First-principles data

Compound	Symmetry	Case	Theory	Remark	Result	measured
HfScLaCaO6	P2_1, monoclinic	-	HSE06 hybrid DFT	-	computed direct band gap 6.10 eV	-
FeTa3N6	Pna21	-	r2SCAN meta-GGA	-	computed direct band gap 1.33 eV	-
W4Sb2Se11	P3, trigonal	-	HSE06 hybrid DFT	-	computed direct band gap 1.88 eV; computed band gap including spin-orbit coupling 1.47 eV	-
Cs7CNCl6	P1, triclinic	-	HSE06 hybrid DFT	-	computed direct band gap 6.51 eV	-
Be2B6O11	P1	-	HSE06 hybrid DFT	-	computed direct band gap 8.85 eV	-
Sn3Mg5Ge2P10	Pna2_1, orthorhombic	-	HSE06 hybrid DFT	-	computed direct band gap 2.37 eV	-
Y2CaTe4	P2/m, monoclinic	-	HSE06 hybrid DFT	-	computed direct band gap 1.22 eV	-
MoB2O6	Cm, monoclinic	-	HSE06 hybrid DFT	-	computed direct band gap 4.47 eV	-
Fe6Ca5O14	Cm, monoclinic	-	HSE06 hybrid DFT	-	computed direct band gap 3.98 eV	-
Ti2LiNaH2F12	C2/c, monoclinic	-	HSE06 hybrid DFT	-	computed direct band gap 6.88 eV	-
AgNaXeO2	P-1, triclinic	-	r2SCAN meta-GGA	-	computed direct band gap 0.70 eV	-
InMg2AgS4	Cm, monoclinic	-	HSE06 hybrid DFT	-	computed direct band gap 1.72 eV	-
FeMnBO4	Pnma, orthorhombic	-	r²SCAN+U	-	computed direct band gap 0.68 eV	-
Tc3Zr5La8O28	R-3m, rhombohedral	-	HSE06 hybrid DFT	-	computed direct band gap 3.14 eV	-
CuIrO2	R-3m	-	r2SCAN meta-GGA	-	computed direct band gap 1.70 eV	-
Tm2Ge3Te6	C2	-	r²SCAN+rVV10	4f levels left out	computed direct band gap 1.22 eV	-
GaAg2IO6	R3, rhombohedral	-	HSE06 hybrid DFT	-	computed direct band gap 1.72 eV	-
Pb2OI2	C2/m	-	r²SCAN+rVV10	-	computed direct band gap 2.43 eV	-
NbAgO4	P2_1/m, monoclinic	-	r2SCAN meta-GGA	-	computed direct band gap 1.38 eV	-
Cs2O	P4_2/mnm, tetragonal	-	HSE06 hybrid DFT	-	computed direct band gap 1.57 eV	Cs2O (R-3m): smallest direct gap 2.2 eV (powder, 4.2 K, optical absorption)
Rb3SmSb2	Ia-3	-	HSE06 hybrid DFT	4f levels left out	computed direct band gap 1.80 eV	-
InFeO3	R32, rhombohedral	-	HSE06 hybrid DFT	-	computed direct band gap 3.76 eV; computed band gap including spin-orbit coupling 3.72 eV	-
CuLaBa3As4	P2_1/m, monoclinic	-	r2SCAN meta-GGA	-	computed direct band gap 0.14 eV	-
In3AsS4	P2_1/m, monoclinic	spin polarization neglected	r²SCAN+rVV10	-	computed direct band gap 1.04 eV	-